Computed values

| compound | space group | system | functional | remark | calculated electronic band gap [eV] | measured |
|---|---|---|---|---|---|---|
| ZrSnP2Cl2 | - | nanosheet, at the lattice parameters of ZrTiP2Cl2 | HSE06 | - | 0.00 | - |
| tetragonal KLaSn2O6 | P4/mmm | +0.8% isotropic strain within the (001) plane | mBJ | - | 2.72 | - |
| Ga4P2AsSb | P-42m | on the lattice of In4P2AsSb | HSE06 | - | 0.00 | - |
| MgInAlO4 | R3m | +1% uniaxial strain along [0001] | PBEsol | - | 2.53 | - |
| rhombohedral ordered InGa0.5Al0.5O3 | R3 | uniaxial ε_[0001] = +2%, ε⊥ = 0 | GW (G₀W₀@PBEsol) | - | 3.68 | - |
| trigonal Cd3Se2Te | P3m1 | - | PBE0 | - | 1.33 | - |
| orthorhombic InBPSb | Pmm2 | - | HSE03 | - | 0.00 | - |
| Cd2HgZnS4 | P3m1 | P3m1 order with 30% unlike pairs | PBE0@PBE | - | 2.26 | - |
| tetragonal Pb4CCl4 | I4/mmm | - | PBEsol | - | 0.00 | - |
| tetragonal Ba2ZrSnO6 | P4/mmm | - | HSE06@PBE | - | 3.98 | BaZr0.5Sn0.5O3 (alloy, Pm-3m): band gap 4.2 eV (UV-vis diffuse reflectance at room temperature) |
| orthorhombic ordered W0.5Mo0.5O3 | Imma | 4.5 GPa | r2SCAN | - | 0.50 | - |
| cubic CaTe | Fm-3m | at the lattice parameters of SrTe | MS2 | - | 2.26 | unstrained CaTe (Fm-3m): optical gap 4.1 eV |
| Na2Te | P63/mmc | - | HSE06 | - | 1.67 | - |
| orthorhombic ordered Cd0.75Zn0.25Se | Pmc2_1 | - | r2SCAN | - | 1.23 | - |
| In7PAs6 | R3 | -1.5% biaxial strain in the (11-20) plane | HSE06 | - | 0.62 | - |
| rhombohedral ordered Ga0.6Al0.4Sb | R3m | +4.5% isotropic strain within the (0001) plane | PBE | - | 0.00 | Ga0.6Al0.4Sb (alloy, F-43m): band gap 1.16 eV (300 K, cast ingot, p-type 8.6e17 to 2.8e18 cm-3, optical) |
| monoclinic CoNi2Cu | P2/m | uniaxial ε_[010] = -2.4%, ε⊥ = 0 | PBEsol | - | 0.00 | - |
| monoclinic ScGaO3 | C2/m | at the lattice parameters of InGaO3 | PBEsol | - | 3.12 | - |
| tetragonal Mg3ScAg4 | P4/mmm | P4/mmm-ordered, unlike-pair fraction 33% | PBE | - | 0.00 | - |
| rhombohedral Mg2PCl | R3m | - | r2SCAN | - | 0.68 | - |
| rhombohedral Ag6BiSbSe6 | R3 | [11-20], [1-100] shear strain component = +1.5% | RPBE | - | 0.73 | - |
| α-CsSnI3 | - | +2.4% [111] uniaxial strain | HSE06@PBE | - | 0.84 | - |
| monoclinic ordered In0.25Ga0.5Al0.25P | Pm | uniaxial ε_[001] = +2%, ε⊥ = 0 | PBE | - | 1.13 | - |
| fluorite-type SnO2 | - | at the lattice parameters of ZrO2 | PBEsol | doubtful | 0.32 | unstrained SnO2 (phase not stated): band gap 3.5 eV (before swift heavy ion irradiation) |
| orthorhombic Ba2BiTaO6 | Amm2 | initial space group Amm2 | HSE06@PBE | - | 1.38 | Ba2BiTaO6 (R-3): band gap 3.2 eV (film, 40 nm, optical absorption) |
| trigonal Co6Pd | P-3m1 | - | WC | - | 0.00 | - |
| monoclinic ordered In0.5Ga0.25Al0.25As | Cm | [100], [010] shear strain component = +1.5% | GLLB-SC | - | 0.47 | - |
| AlSb | - | -1.6% [110] uniaxial strain | GW (G₀W₀@PBE) | - | 1.56 | unstrained AlSb (zincblende, F-43m): band gap 1.6 eV (0 K) |
| Heusler MgNi2In | - | +1.5% isotropic strain within the (001) plane | PBE | - | 0.00 | - |
| B1 LiCl | - | - | GW (G₀W₀@PBEsol) | - | 9.06 | band gap 9.5 eV (rock-salt, approximate) |
| trigonal ordered Hf0.25Zr0.75Se2 | P-3m1 | biaxially strained by +1.6% in the (0001) plane, cell otherwise fixed | PBE+D3(BJ) | - | 0.17 | - |
| α2-Ti3Ga | - | +1.5% [11-20] uniaxial strain | HSEsol | - | 0.00 | - |